Computed values

1. SrPd₂GaSi (#129): GGA-PBEsol near-Fermi-level density of states (DOS, window half-width ≈ 0.2 eV) 0.602 states/eV per atom
2. ZrTiFe₂(110) slab (#123), slab thickness = 8.5 Å: HSE12s near-Fermi-level density of states (DOS, window half-width ≈ 0.2 eV) 0.717 states/eV per atom
3. β-magnesium molybdate, Pt_Mg center (site 1 of 2), substituted fraction x = 1/8: HSE calculated widest DOS gap near the Fermi level E_F 2.617 eV, calculated HOMO-LUMO gap 2.617 eV, net magnetic moment of the simulation cell (spin only) 2 μ_B, maximum local spin moment 1.324 μ_B [measured: MgMoO4 (C2/m): optical gap 4.97 eV (the energy at which the edge's Urbach tails converge, from 100 to 500 K, by optical absorption, on a single crystal)]
4. Ni₈In₂P (#123), S_P center, substituted fraction x = 1/4: HSE energy of substitution 0.82 eV
5. MgMn₂Rh₃ (#123): r²SCAN a 3.034 angstrom, unit-cell edge length c 9.202 angstrom, mass density 8.683 g/cc, avg. NN distance r_NN 2.621 angstrom, smallest interatomic separation 2.604 angstrom
6. W₄GeSi₇ (#99), As_Si center (site 4 of 5), substituted fraction x = 1/28: GGA-PBEsol near-Fermi-level density of states (DOS, window half-width ≈ 0.4 eV) 0.163 states/eV per atom
7. AuIn₈Bi₂ (#12): MVS near-Fermi-level density of states (DOS, window half-width ≈ 0.4 eV) 0.387 states/eV per atom
8. Y₂CuS₂Te₂O₁₄ (#2), Se_S center, substituted fraction x = 1/6: HSE calculated HOMO-LUMO gap 4.114 eV, net magnetic moment of the simulation cell (spin only) 3 μ_B, maximum local spin moment 0.775 μ_B